Calculated properties

r2SCAN meta-GGA predicts that tricobalt boride (I-4) has a cell volume per atom of 9.2 A^3/atom. Experiment gives Co3B (Pnma) a volume of 9.54 Å³/atom (diffraction). r2SCAN meta-GGA gives YbCrAs (P4/nmm) a D_calc of 8.36 g/cc, an E_hull (compound itself excluded from the hull) of 85 meV atom⁻¹, a cohesive energy of the solid of 3.66 eV/atom and a density of states at the Fermi level of 0.38 per eV per atom. r2SCAN meta-GGA gives Co2Sb5Te (C2/m) a cell volume per atom of 23.7 A^3/atom. r²SCAN+U gives CuMoF8 (I-4m2) a maximum magnetic moment on an individual atom of 0.75 μB, a spontaneous magnetization of 0.00 T and a FM stabilisation energy against the most favourable competing order of -8.4 meV per magnetic atom.